Ru-Ni-Cu compound RuNi₂Cu [P6̄m2, no. 187] / DFT (PBE) / lattice constant a 2.603 Å / lattice constant c 8.220 Å / density 9.709 g/cm³ / mean distance to the nearest neighbour 2.545 Å
SrTiO3 [P4mm] / SevenNet-l3i5 (machine-learned potential) / energy relative to the R3m structure 0.20 meV/atom
Fe3PtB4 [Imm2], on the lattice of Fe3NiB4 / DFT (PBE) / net magnetic moment 0.42 μB/atom
yttrium scandium gallium nitride (Y₃Sc₂GaN₆) [P2/m, no. 10] / r2SCAN meta-GGA / hole mass (harmonic mean over directions) 0.429 m_e
ordered GaTe₀.₅Se₀.₅ [R3m, no. 160] / SevenNet-0+D3(BJ) (machine-learned potential) (remark: without LO-TO splitting) / highest zone-center phonon frequency 271 cm-1
hexagonal WSi2 [P6222] / DFT (PBEsol) (remark: without LO-TO splitting) / highest zone-center phonon frequency 420 cm-1; vs experiment: WSi2 (I4/mmm): highest zone-centre phonon = 450 cm⁻¹ (film, Raman scattering)
SbGaAs₂ [P3m1, no. 156] / DFT-LDA / lowest optical phonon at the zone centre (negative if imaginary) 20.24 cm⁻¹
indium hafnium oxide (In₂Hf₂O₇) [C2/m, no. 12] / DFT (PBEsol) / formation energy -2.58 eV/atom
NaCuClI [P4/mmm] / DFT (PBEsol) / volume 23.1 Å³/atom
AlB7N8 [Cmm2], -1% uniaxial strain along [001] / GFN1-xTB (tight binding) (remark: doubtful) / mean electron effective mass 1.20 m_e
2H-WSe₂ / DFT (PBE) / hole mass (harmonic mean over directions) 0.829 m_e; vs experiment: WSe2 (2H (Bernal-stacked) bilayer, P63/mmc): hole mass = 0.38 m_e (few layers, 2 layers, scanning SET compressibility)
tin lead germanide (Sn₄PbGe₃) [Pm, no. 6], applied [010]–[001] shear of +2.25% / DFT (PBEsol) / mean distance to the nearest neighbour 2.620 Å / shortest distance from Ge to its first shell of neighbours 2.483 Å / longest distance from Ge to its first shell of neighbours 2.704 Å
lead bismuth niobium oxide (Pb₂BiNbO₆) [Pmm2, no. 25] / HSEsol / calculated band gap 2.17 eV
Pt-Cu compound PtCu₂ [I4/mmm, no. 139] / r2SCAN meta-GGA (remark: doubtful: it includes the strain energy of another functional's geometry) / formation energy -0.13 eV/atom
TiTaRe2 [Pmmm], -1% biaxial strain in the (010) plane / PET-OMAD-S (machine-learned potential) / energy relative to the unstrained cell 3.294 meV/atom / mean in-plane stress, positive in tension -3.454 GPa
lithium cobalt boride (LiCo₆B₄) [P6̄m2, no. 187], in the unit cell of LiCo₆P₄ / WC / spin polarisation near the Fermi level -57.71 % / largest spin moment on one atom 1.229 μB
Ga3InN4 [Amm2] / HSE06@PBE / calculated smallest direct gap 1.926 eV; vs experiment: Ga3InN4 (alloy, P63mc): band gap = 2.55 eV (film, 105 nm, 295 K, optical transmission)
Na3BiSe4 [I-43m] / DFT (PBEsol) / shear modulus (Hill average) 3.77 GPa / Young's modulus (Hill average) 10.68 GPa / elastic constant C11 32.03 GPa / elastic constant C12 15.95 GPa / elastic constant C44 2.15 GPa / longitudinal speed of sound in a polycrystal 2.341 km/s
ZnSiN₂ [R3̄m, no. 166] / GW (G0W0 from PBE) / calculated band gap 3.44 eV
Pb₃P₂As₄I₄ [P3m1, no. 156], in the unit cell of Ba₃P₂As₄I₄ / AM05 (remark: doubtful: it relaxed to a cell whose proportions differ from the given one's by over 8%) / density of states within about 0.4 eV of the Fermi level 0.569 states/eV per atom
calcium copper oxide (CaCuO₂) [Cmcm, no. 63] / r2SCAN meta-GGA / density of states within about 0.2 eV of the Fermi level 0.167 states/eV per atom
Ta-Os-Fe-Ir compound Ta₄OsFe₂Ir [R3̄m, no. 166], under uniaxial strain of -3.6% in the [0001] direction, other dimensions fixed / DFT (PBEsol) / mean distance to the nearest neighbour 2.591 Å / shortest distance from Os to its first shell of neighbours 2.596 Å / longest distance from Os to its first shell of neighbours 2.677 Å
iridium silicide (Ir₂Si) [P6₃/mmc, no. 194] / DFT-LDA (remark: doubtful: it includes the strain energy of another functional's geometry) / formation energy -0.34 eV/atom
vanadium cobalt germanide (VCo₂Ge) [Fm3̄m, no. 225] / DFT (PBEsol) / density of states within about 0.2 eV of the Fermi level 1.228 states/eV per atom / mean Fermi velocity 1.620 10⁵ m/s / spin polarisation near the Fermi level 19.91 % / largest spin moment on one atom 0.974 μB
cubic CsPbBr₃ / r2SCAN meta-GGA / density 4.584 g/cm³ / mean distance to the nearest neighbour 3.218 Å / lattice constant a 5.944 Å / mean distance from the Br site to its 2 nearest neighbours 2.972 Å; vs experiment: a = 5.874 Å (perovskite, high-temperature form); CsPbBr3 (orthorhombic, Pnma): density = 4.86 g/cm³
ordered Ge₀.₂Si₀.₈C [R3m, no. 160], under 10 GPa / GFN1-xTB (tight binding) / volume 11.1 Å³/atom
zinc-blende TiC [F-43m] / GW (G0W0 from PBEsol) / calculated smallest direct gap 0.914 eV
C5Si7 [Cm] / PET-MAD-S 1.6 (machine-learned potential) (remark: without LO-TO splitting) / highest zone-center phonon frequency 896 cm-1
Ba2LaAg5Se6 [C2/m] / DFT (PBEsol) / formation energy -1.02 eV/atom
SnGe [F-43m] / GFN1-xTB (tight binding) / transverse speed of sound in a polycrystal 2.008 km/s / elastic Debye temperature 220.5 K
ZrMoSe₂Te₂ [Cm, no. 8] / PBE+D3(BJ) / shortest distance from Se to its first shell of neighbours 2.526 Å / longest distance from Se to its first shell of neighbours 2.634 Å
hafnium zirconium tantalum selenide (HfZr₂TaSe₈) [P2/m, no. 10] / PBE+D3(BJ) / volume 23.3 Å³/atom